Computed values

We ran PBEsol0 on In4Se3S (P3m1) and found that its calculated smallest direct gap is 1.705 eV. We ran PW91 on Al5In2BN8 (P3m1) (at a pressure of 4.5 GPa) and found that its calculated smallest direct gap is 0.970 eV. We ran PBE on W3Mo2 (C2/m) (keeping the Nb2W3 lattice) and found that its density of states within about 0.2 eV of the Fermi level is 0.507 states/eV per atom. When NbTiSi2 (Immm) (uniaxial [010] strain of -2.4%) is calculated with PBEsol, the lattice constant a is 3.550 Å, the lattice constant b is 4.371 Å, the lattice constant c is 7.563 Å, the density is 5.573 g/cm³, the mean distance to the nearest neighbour is 2.583 Å and the shortest distance from Nb to its first shell of neighbours is 2.615 Å. When laffittite (HgAgAsS3) (biaxial ε_∥ = +0.5%, (001) plane) is calculated with PBE, the hole mass (harmonic mean over directions) is 1.172 m_e, the energy relative to the unstrained cell is 0.178 meV/atom and the mean in-plane stress, positive in tension is 0.355 GPa. When Bi2V2Cs2O7 (Imm2) is calculated with PBE+U, the largest spin moment on one atom is 1.860 μB. We ran PBE on Bi2SrBa3 (Immm) (biaxial ε_∥ = +0.75%, (010) plane) and found that its volume is 45.6 Å³/atom. When 3R-tantalum(IV) sulfide (R3m) (at a pressure of 1 GPa) is calculated with rev-vdW-DF2 (remark: without LO-TO splitting), the highest zone-center phonon frequency is 397 cm-1. Experiment gives TaS2 (2H, P63/mmc) at ambient pressure a highest zone-centre phonon of 404 cm⁻¹ (single crystal, 300 K, Raman spectroscopy). We ran TPSS on hcp platinum (P63/mmc) and found that its density of states within about 0.2 eV of the Fermi level is 1.754 states/eV per atom and its mean Fermi velocity is 3.997 10⁵ m/s. We ran MACE-MPA-0 (machine-learned potential) on V2TiWO8 (P2/m) (uniaxial [001] strain of +1.5%) and found that its volume is 11.2 Å³/atom. When Ti4Fe2Ge5 (Ibam) is calculated with PBE, the formation energy is -0.48 eV/atom. When gallium sesquisulfide (Ga2S3) (R-3c) is calculated with PBE, the mean electron effective mass is 0.08 m_e. We ran PBEsol on TaP (P-6m2) and found that its formation energy is -1.01 eV/atom. When TaTi4N5 (Immm) is calculated with HSE06, the calculated band gap is 0.00 eV. We ran PBEsol on TaScH2 (Pmmm) (biaxial ε_∥ = +1.5%, (001) plane) and found that its volume is 11.3 Å³/atom. When SnZnSi2O7 (C2) is calculated with PBE, the mean electron effective mass is 0.38 m_e.